First-principles data

crystal, symmetry, lab value, theory, volume [Å³ per atom]
cubic thallous iodide, -, volume 36.99 Å³/atom (diffraction), r2SCAN+rVV10, 37
CsCl-type thallous chloride, -, volume 29.68 Å³/atom (diffraction), GGA-PBEsol, 27
HoB2, P6/mmm, volume 11.85 Å³/atom (diffraction), BEEF-vdW, 12
Pd2MnSn, Fm-3m, volume 16.25 Å³/atom (diffraction), GGA-PBE, 17